DFT results

According to PBEsol, manganese aluminium boride MAB phase [Cmmm, #65] ((001)-plane biaxial strain: +3%) has a volume of 9.3 Å^3/atom. As measured, unstrained Mn2AlB2 (Cmmm) has a volume of 9.35 Å³/atom (diffraction).
According to PET-MAD-S 1.6 (machine-learned potential), Al₄GaSb₄As [Imm2, #44] has a volume of 28.0 Å^3/atom.
At the BLYP level, Sc2HfIr2 [P-3m1] shows a volume of 20.6 Å^3/atom.
According to r2SCAN, Sc6Al2CN [Fm-3m] (+2.4% uniaxial strain along [111]) has a volume of 17.9 Å^3/atom.